r²SCAN predicts that CrSb2 (I4/mcm) has a near-Fermi-level density of states (DOS, window half-width ≈ 0.4 eV) of 0.583 states/eV per atom, a spin polarization ratio near the Fermi energy of 21.47 % and a largest single-site spin moment (m_max) of 3.561 μ_B. When CrSb2 (marcasite/loellingite type, Pnnm) is measured, the ordered moment is 1.94 μB (for Cr, 4 K, neutron diffraction).
GGA-PBEsol predicts that Fe4SbAs (Imma) has a near-Fermi-level density of states (DOS, window half-width ≈ 0.4 eV) of 0.971 states/eV per atom, a spin polarization ratio near the Fermi energy of -23.97 %, a maximum phonon frequency at Γ (simulation cell) of 294.4 cm⁻¹, a largest single-site spin moment (m_max) of 2.535 μ_B and a formation energy referenced to the P4/nmm phases of Fe2As and Fe2Sb of 63.61 meV per atom.
AM05 predicts that orthorhombic Sr2Ru4Ge2AsP (Amm2) has a near-Fermi-level density of states (DOS, window half-width ≈ 0.4 eV) of 0.469 states/eV per atom.
GGA-PBEsol gives spinel MgV2O4 (+2% equibiaxial strain in (001)) (remark: not the ground state) a near-Fermi-level density of states (DOS, window half-width ≈ 0.4 eV) of 0.618 states/eV per atom, a spin polarization ratio near the Fermi energy of 77.35 %, a largest single-site spin moment (m_max) of 1.531 μ_B, a ΔE vs. the undeformed cell of 3.087 meV per atom and a mean biaxial stress (tension positive) of 1.773 GPa. Experimentally, MgV2O4 (Fd-3m) has an ordered moment of 0.47 μB (for V, the component along c, at a low temperature, by neutron diffraction, on a single crystal).
r²SCAN predicts that tetragonal Pt8B3C (P422) (with the lattice vectors of Fe8B3C) has a near-Fermi-level density of states (DOS, window half-width ≈ 0.4 eV) of 0.341 states/eV per atom.
SCAN gives tetragonal Fe4Al3GaGe4 (I4mm) a near-Fermi-level density of states (DOS, window half-width ≈ 0.4 eV) of 0.547 states/eV per atom.
HSE gives hexagonal ScTi5 (P-62m) a near-Fermi-level density of states (DOS, window half-width ≈ 0.4 eV) of 0.631 states/eV per atom.
r²SCAN+SOC gives tetragonal WTi5C3N3 (P4mm) (with the lattice vectors of HfTi5C3N3) a near-Fermi-level density of states (DOS, window half-width ≈ 0.4 eV) of 0.331 states/eV per atom.